Calculated properties

TiO2(B) (C2/m) by DFT (PBEsol) (remark: without LO-TO splitting) => highest phonon wavenumber at q = 0 (without LO–TO splitting) 836 cm-1; vs experimental value: TiO2 (C2/m): highest zone-centre phonon = 857 cm⁻¹ (nanostructure, Raman spectroscopy)
CdCN2 (R-3m) by DFT (PBEsol) (remark: without LO-TO splitting) => highest phonon wavenumber at q = 0 (without LO–TO splitting) 2042 cm-1
HfZr2 (P6/mmm), (0001) in-plane biaxial strain of -1% by HSE03 (remark: without LO-TO splitting) => highest phonon wavenumber at q = 0 (without LO–TO splitting) 160 cm-1
Sb2Ga2PAs3 (Pmm2) by PET-OMAD-S (machine-learned potential) (remark: without LO-TO splitting) => highest phonon wavenumber at q = 0 (without LO–TO splitting) 308 cm-1
CCl4 (I-42m) by r²SCAN+D3(BJ) (remark: without LO-TO splitting) => highest phonon wavenumber at q = 0 (without LO–TO splitting) 711 cm-1
AgAlO2 (P63/mmc), +1.5% biaxial strain in the (11-20) plane by GAM (remark: without LO-TO splitting) => highest phonon wavenumber at q = 0 (without LO–TO splitting) 712 cm-1; vs experimental value: unstrained AgAlO2 (3-layer polytype, R-3m): highest zone-centre phonon = 711 cm⁻¹ (powder, Raman)
8H-ZnS, (11-20) in-plane biaxial strain of +1.6% by DFT (PBEsol) (remark: without LO-TO splitting) => highest phonon wavenumber at q = 0 (without LO–TO splitting) 330 cm-1; vs experimental value: unstrained ZnS (F-43m): highest zone-centre phonon = 277 cm⁻¹ (Raman scattering at room temperature)
Ir3Pb2Al (P4/mmm), lattice parameters set to Ir3Ga2Al values by PET-OMAD-S (machine-learned potential) (remark: without LO-TO splitting) => highest phonon wavenumber at q = 0 (without LO–TO splitting) 433 cm-1
HfPt2S3Se3 (P3m1) by rVV10 (remark: without LO-TO splitting) => highest phonon wavenumber at q = 0 (without LO–TO splitting) 308 cm-1
GaAl5N6 (P3m1), -2% [0001] uniaxial strain by r2SCAN meta-GGA (remark: without LO-TO splitting) => highest phonon wavenumber at q = 0 (without LO–TO splitting) 901 cm-1
LaPdGaSn (R3m) by PET-OMAD-S (machine-learned potential) (remark: without LO-TO splitting) => highest phonon wavenumber at q = 0 (without LO–TO splitting) 187 cm-1
NaSrLaBr6 (P3) by HSE06 hybrid DFT (remark: without LO-TO splitting) => highest phonon wavenumber at q = 0 (without LO–TO splitting) 143 cm-1
In2Al4P3As3 (P3m1), +1% biaxial strain in the (0001) plane by PET-OMAD-S (machine-learned potential) (remark: without LO-TO splitting) => highest phonon wavenumber at q = 0 (without LO–TO splitting) 441 cm-1
La2S3 (R-3c) by DFT (PBEsol) (remark: without LO-TO splitting) => highest phonon wavenumber at q = 0 (without LO–TO splitting) 292 cm-1
In7As2P5 (R3m) by PET-MAD-S 1.6 (machine-learned potential) (remark: without LO-TO splitting) => highest phonon wavenumber at q = 0 (without LO–TO splitting) 329 cm-1
MnRh2Ga (Fm-3m), -1.5% [001] uniaxial strain by HSE06 hybrid DFT (remark: without LO-TO splitting) => highest phonon wavenumber at q = 0 (without LO–TO splitting) 251 cm-1
D022 NbNi3, +0.5% [110] uniaxial strain by DFT (PBEsol) (remark: without LO-TO splitting) => highest phonon wavenumber at q = 0 (without LO–TO splitting) 247 cm-1
KCd2BO3BrCl (R3) by r2SCAN meta-GGA (remark: without LO-TO splitting) => highest phonon wavenumber at q = 0 (without LO–TO splitting) 1248 cm-1
CaPdCuP2 (I-4m2) by DFT (PBEsol) (remark: without LO-TO splitting) => highest phonon wavenumber at q = 0 (without LO–TO splitting) 442 cm-1
CsGeSbI6 (P312), at p = 4 GPa by r2SCAN meta-GGA (remark: without LO-TO splitting) => highest phonon wavenumber at q = 0 (without LO–TO splitting) 178 cm-1
Cu2ZnSnS4 (I-42m), +1.5% uniaxial strain along [100] by DFT (PBEsol) (remark: without LO-TO splitting) => highest phonon wavenumber at q = 0 (without LO–TO splitting) 341 cm-1; vs experimental value: unstrained Cu2ZnSnS4 (I-4): highest zone-centre phonon = 352 cm⁻¹ (single crystal, polarised Raman scattering)
MgY2F8 (C2/m) by DFT (PBEsol) (remark: without LO-TO splitting) => highest phonon wavenumber at q = 0 (without LO–TO splitting) 593 cm-1
AlGa3S2Se4 (Cm) by PET-MAD-S 1.6 (machine-learned potential) (remark: without LO-TO splitting) => highest phonon wavenumber at q = 0 (without LO–TO splitting) 475 cm-1
CsMgAgTe2 (I-4m2) by DFT (PBEsol) (remark: without LO-TO splitting) => highest phonon wavenumber at q = 0 (without LO–TO splitting) 252 cm-1
RhPtAs (F-43m) by DFT (PBEsol) (remark: without LO-TO splitting) => highest phonon wavenumber at q = 0 (without LO–TO splitting) 216 cm-1
Lu3NbO7 (Cmcm) by B3LYP (remark: without LO-TO splitting) => highest phonon wavenumber at q = 0 (without LO–TO splitting) 934 cm-1
LaNiAs (I41md) by HSE06 hybrid DFT (remark: without LO-TO splitting) => highest phonon wavenumber at q = 0 (without LO–TO splitting) 243 cm-1
Sr2ZnTe2F2 (P-4m2), (100) in-plane biaxial strain of +1.2% by DFT (PBEsol) (remark: without LO-TO splitting) => highest phonon wavenumber at q = 0 (without LO–TO splitting) 269 cm-1
ZnGeN2 (R-3m) by PET-OMat-S (machine-learned potential) (remark: without LO-TO splitting) => highest phonon wavenumber at q = 0 (without LO–TO splitting) 594 cm-1; vs experimental value: ZnGeN2 (Pna21): highest zone-centre phonon = 785.9 cm⁻¹ (single crystal, polarized micro-Raman)
monoclinic InTaO4, -0.5% [010] uniaxial strain by r2SCAN meta-GGA (remark: without LO-TO splitting) => highest phonon wavenumber at q = 0 (without LO–TO splitting) 822 cm-1; vs experimental value: unstrained InTaO4 (P2/c): highest zone-centre phonon = 829 cm⁻¹ (powder, Raman scattering)
In2Al3N4As (R3m) by DFT (PBEsol) (remark: without LO-TO splitting) => highest phonon wavenumber at q = 0 (without LO–TO splitting) 750 cm-1
full-Heusler MnCo2Ge, (001) in-plane biaxial strain of -3% by DFT (PBEsol) (remark: without LO-TO splitting) => highest phonon wavenumber at q = 0 (without LO–TO splitting) 291 cm-1